DFT results

| Formula | Symmetry | Case | Theory | Remark | Result | experimental value |
|---|---|---|---|---|---|---|
| thionyl chloride | P21/m | - | r²SCAN+D3(BJ) | - | mean distance from the Cl site to its first shell of neighbours 2.100 Å | - |
| tungsten phosphide | P63/mmc | - | MS1 | - | density of states within about 0.2 eV of the Fermi level 0.913 states/eV per atom; mean Fermi velocity 4.242 10⁵ m/s; energy relative to the Pnma structure 750.4 meV/atom | - |
| Cs2CdSnTeSe3 | Cmc21 | - | r2SCAN | - | hole mass (harmonic mean over directions) 0.667 m_e; energy relative to the Cm order -4.432 meV/atom | - |
| magnesium yttrium oxide Mg2Y2O5 | P63/mmc | - | PBEsol | - | formation energy -3.09 eV/atom | - |
| intermetallic La2MnIr2 | C2/m | - | HSE06 | - | computed band gap 0.00 eV | - |
| intermetallic ScZnBi | I4/mmm | - | PET-MAD-S 1.6 (machine-learned potential) | - | shear modulus (Hill average) 36.10 GPa; Young's modulus (Hill average) 90.02 GPa; elastic constant C11 91.40 GPa; elastic constant C12 24.01 GPa; elastic constant C13 43.11 GPa; elastic constant C33 158.4 GPa | - |
| intermetallic IrCu | I41/amd | - | r2SCAN | - | bulk modulus 262 GPa | - |
| CoPd4Ni2Ag | P4mm | - | HSE06 | - | density of states within about 0.2 eV of the Fermi level 0.386 states/eV per atom; spin polarisation near the Fermi level -48.08 %; largest spin moment on one atom 2.443 μB | - |
| intermetallic Sr2Pd3CuBi4 | P-4m2 | -1.6% uniaxial deformation along [100] | HISS | - | density of states within about 0.2 eV of the Fermi level 0.382 states/eV per atom; uniaxial stress, positive in tension -0.524 GPa | - |
| C18H4F4N4S4 | P-1 | - | r²SCAN+rVV10 | doubtful | electron effective mass 2.06 m_e | - |
| Cr6WSi | Pm-3 | - | SevenNet-0 (machine-learned potential) | - | volume 12.5 Å³/atom | - |
| TaCoNiGa | F-43m | on the lattice of TaCoNiAl | v2-sregTM | - | density of states within about 0.2 eV of the Fermi level 0.757 states/eV per atom; mean Fermi velocity 2.664 10⁵ m/s; spin polarisation near the Fermi level -55.60 %; largest spin moment on one atom 0.933 μB | - |
| In2GeS | Pmn21 | at 1.5 GPa | PET-OMat-S+D3(BJ) (machine-learned potential) | - | volume 26.9 Å³/atom | - |
| intermetallic WCu7 | Fm-3m | - | PBEsol | - | formation energy 0.33 eV/atom | - |
| Hf3S4Te2 | C2/m | - | r²SCAN+D3(BJ) | - | volume 26.4 Å³/atom | - |
| SrSnN2O8 | C2/m | - | vdW-DF | doubtful | hole mass (harmonic mean over directions) 2.193 m_e | - |
| Mg5OSe4 | Immm | - | MS2 | - | formation energy -1.46 eV/atom | - |
| Co4Pd | I4/mmm | +0.75% biaxial strain in the (100) plane | PBEsol | - | magnetic moment 1.43 μB/atom | - |
| SrSiO3 | Pm-3m | - | GAM | - | volume 10.2 Å³/atom | SrSiO3 (C2/c): volume = 14.92 Å³/atom (293 K, diffraction) |
| α-tetrathiafulvalene (C6H4S4) | P21/c | - | r²SCAN+rVV10 | doubtful | electron effective mass 1.30 m_e | - |
| AgGa2PSe2 | I-4m2 | +1% biaxial strain parallel to (001), zero out-of-plane strain | MACE-MPA-0 (machine-learned potential) | - | energy relative to the unstrained cell 1.749 meV/atom; mean in-plane stress, positive in tension 1.140 GPa | - |
| α-tungsten hexachloride | - | - | N12-SX | - | computed smallest direct gap 2.971 eV | - |
| scandium manganese zirconium oxide Sc2MnZrO6 | R3 | - | BEEF-vdW | - | magnetic moment 0.50 μB/atom | - |
| lanthanum yttrium oxide La2YO2 | I4/mmm | - | HSE06 | - | formation energy -2.19 eV/atom | - |
| TiAsSe4 | P2/m | - | rVV10 | doubtful: it includes the strain energy of another functional's geometry | formation energy -0.49 eV/atom | - |
| Bi2OS2 | P4/nmm | pressurized to 2 GPa | HSE12s | - | computed band gap 1.20 eV | Bi2OS2 (tetragonal layered, CeOBiS2 type, P4/nmm) at ambient pressure: band gap = 0.99 eV (powder, diffuse reflectance) |
| Ti4CoCu8Al3 | P4/mmm | -1.6% biaxial strain in the (001) plane | EAM (force field) | doubtful: it relaxed to a cell whose proportions differ from the given one's by over 8% | energy relative to the unstrained cell 0.594 meV/atom; mean in-plane stress, positive in tension -0.381 GPa | - |
| AlGa | R-3m | -1.5% biaxial strain in the (0001) plane | PBEsol | doubtful: the k-mesh, or the interpolation on it, may be too coarse; without LO-TO splitting | highest zone-center phonon 253 cm-1 | - |
| technetium palladium oxide TcPdO4 | P21/c | - | r2SCAN | - | lattice constant a 5.565 Å; lattice constant b 4.545 Å; lattice constant c 5.604 Å; density 6.811 g/cm³; mean distance to the nearest neighbour 1.919 Å; β of the conventional cell 112.6 ° | - |
| CsKGe2H6 | Pm | - | PBEsol | - | static dielectric constant 8.0 | - |
| MnCo4Ga3 | Pmmm | - | PET-OMat-S (machine-learned potential) | - | shear modulus (Hill average) 71.57 GPa; Young's modulus (Hill average) 188.1 GPa; Poisson's ratio (Hill average) 0.315; longitudinal speed of sound in a polycrystal 5.508 km/s; transverse speed of sound in a polycrystal 2.866 km/s; elastic Debye temperature 418.1 K | - |
| Ag2Cu2AlInGa2Se4Te4 | C2 | +2% biaxial strain parallel to (100), zero out-of-plane strain | PBEsol | doubtful: the gap is so narrow that the bands may be crossed or inverted | computed band gap 0.11 eV | - |